Computed values

## Al2Au4MgSc2 (space group Amm2, orthorhombic), ISPIN = 1
r2SCAN results
bulk modulus B: 102 GPa

## LaMgAg (space group P-62m)
PBE results
bulk modulus B: 48 GPa

## UO4H2 (space group Cmce, orthorhombic)
r2SCAN+rVV10 results
bulk modulus B: 66 GPa

## stishovite (SiO2)
PBE results
bulk modulus B: 269 GPa
measured: bulk modulus = 314 GPa (stishovite, isothermal)

## YRhTe (space group F-43m)
r2SCAN+rVV10 results
bulk modulus B: 110 GPa

## NaLaBe4N4 (space group I422)
r2SCAN results
bulk modulus B: 121 GPa

## Li2N3Cl (space group P42/mmc, tetragonal)
PBE results
bulk modulus B: 25 GPa

## rock-salt ScN
PBE results
bulk modulus B: 200 GPa
measured: bulk modulus = 221 GPa (powder, synchrotron XRD in a diamond anvil cell to 53.9 GPa)

## GdCd2 (space group P6/mmm)
r2SCAN results
bulk modulus B: 58 GPa

## PbAu4AgMg2 (space group P63/mmc, hexagonal)
r2SCAN results
bulk modulus B: 83 GPa

## YKCs2F6 (space group Fm-3m, cubic)
r2SCAN results
bulk modulus B: 34 GPa

## Cu3Sr2NaAs3 (space group P-62m, hexagonal)
r2SCAN+rVV10 results
bulk modulus B: 62 GPa

## cubic double perovskite CrSr2SbO6
PBE results
bulk modulus B: 151 GPa

## Ru2Ni2EuB4 (space group P-4, tetragonal)
PBE results
bulk modulus B: 197 GPa

## L10 CuAu (space group P4/mmm)
r2SCAN results
bulk modulus B: 158 GPa
measured: CuAu (alloy, Fm-3m): bulk modulus = 163 GPa ((C11+2C12)/3 from measured elastic constants)

## NiMnAs (space group Pnma, orthorhombic)
r2SCAN results
bulk modulus B: 126 GPa

## pyrite-type ZnSe2
r2SCAN results
bulk modulus B: 67 GPa

## RbAgHgO2 (space group C2/c), no spin
r2SCAN+rVV10 results
bulk modulus B: 35 GPa

## Rh2LaGe2 (space group I4/mmm, tetragonal)
r2SCAN results
bulk modulus B: 125 GPa

## anti-Th3P4-type Nd4Sb3
r2SCAN+rVV10 results
bulk modulus B: 66 GPa

## witherite (BaCO3)
r2SCAN results
bulk modulus B: 54 GPa
measured: bulk modulus = 50 GPa (witherite, diamond-anvil direct volume measurement)

## Ti2NbMo (space group Fm-3m)
PBE results
bulk modulus B: 153 GPa

## Pd2Sb (space group Pnma, orthorhombic)
r2SCAN results
bulk modulus B: 126 GPa

## Ni5GdH3 (space group P31m, trigonal)
r2SCAN results
bulk modulus B: 143 GPa